DFT results

According to HSE06 hybrid DFT, SnSi5C6 (#8) has a calculated widest gap near the Fermi level of 2.893 eV and a calculated gap between filled and empty levels of 2.893 eV.
At the SevenNet-l3i5 (machine-learned potential) level, TaNbP2 (010) (#8) (d_slab = 8.4 Å) shows a surface energy of 2.39 J/m².
At the DFT (PBEsol) level, Zr6CN3 (#146) shows a density of states within about 0.4 eV of the Fermi level of 0.541 states/eV per atom.
According to DFT (PBE), Pt2Si3 (P63/mmc) (remark: doubtful: it includes the strain energy of another functional's geometry) has a formation energy of -0.54 eV per atom.
At the DFT (PBEsol) level, Pt2GeSi (100) (#31) (d_slab = 3.6 Å) shows a work function of 4.89 eV.
According to MACE-MPA-0+D3(BJ) (machine-learned potential), ilmenite-type LiNbO3 (#148) has a volume of 11.3 Å³ per atom. In experiments on it, the volume is 11.26 Å³/atom (diffraction).
At the DFT (PBEsol) level, a slab model of the (001) surface of CaSi (roughly 8 angstroms thick) shows a density of states within about 0.2 eV of the Fermi level of 0.488 states/eV per atom.
According to DFT (PBEsol), Ga substituting for Sn in ZrSn3S8 (R-3m) (16.7% Ga) has a lattice constant a of 7.182 Å, a lattice constant c of 18.03 Å, a mean distance from the doped site to its 6 nearest neighbours of 2.487 Å and a change in volume per atom of -2.358 %.
According to DFT-LDA, a freestanding sheet of LiOH (#129) (2-layer) has a cleavage energy of 0.32 J/m².
At the DFT-LDA level, Ti2CN (R-3m) shows a density of states within about 0.4 eV of the Fermi level of 0.324 states/eV per atom.
At the DFT (PBEsol) level, NaScHgCd (110) (#99) (d_slab = 9.8 Å) (remark: doubtful) shows a density of states within about 0.2 eV of the Fermi level of 0.919 states/eV per atom.
According to DFT (PBEsol), a silver-for-germanium substitution in rutile GeO2 (#136) (1 out of 8) (remark: doubtful) has a net spin moment of the cell of 0.500 μB and a largest spin moment on one atom of 0.180 μB.
At the DFT (PBEsol) level, a neutral phosphorus vacancy (site 6 of 6) in GaAlP2 (#156) (periodic cell with 36 atoms) (remark: doubtful) shows a net spin moment of the cell of 0.250 μB and a largest spin moment on one atom of 0.029 μB.
At the DFT (PBEsol) level, KLaSiCO6 (#31) shows a mean electron effective mass of 0.60 electron masses.
According to DFT-LDA, PdPtS2 (#98) has a volume of 17.9 Å³ per atom.
At the HSE06@PBE level, In2Ga2P3As (#25) shows a calculated widest gap near the Fermi level of 1.313 eV and a calculated gap between filled and empty levels of 1.313 eV.